Computed values

r²SCAN predicts that the (100) surface of Be₇Te₅Se₂ in P2₁ has a VBM depth below vacuum (semi-local functional) of 5.48 eV and a semi-local DFT electron affinity (EA) of 2.67 eV.

r2SCAN+rVV10 predicts that the (0001) surface of SnI₂ in P3̄m1 has a VBM depth below vacuum (semi-local functional) of 5.53 eV and a semi-local DFT electron affinity (EA) of 3.69 eV. Measurements on SnI2 (C2/m) find an ionisation energy of 5.64 eV (film, UPS).

r2SCAN+rVV10 gives the (100) surface of Tl₃SbTeS₂ in P2₁2₁2₁ a VBM depth below vacuum (semi-local functional) of 4.58 eV and a semi-local DFT electron affinity (EA) of 3.43 eV.

r2SCAN+rVV10 predicts that the (0001) surface of Cs₂Ba₂Mg₃C₆O₁₈ in R3̄ has a VBM depth below vacuum (semi-local functional) of 2.55 eV and a semi-local DFT electron affinity (EA) of -1.67 eV.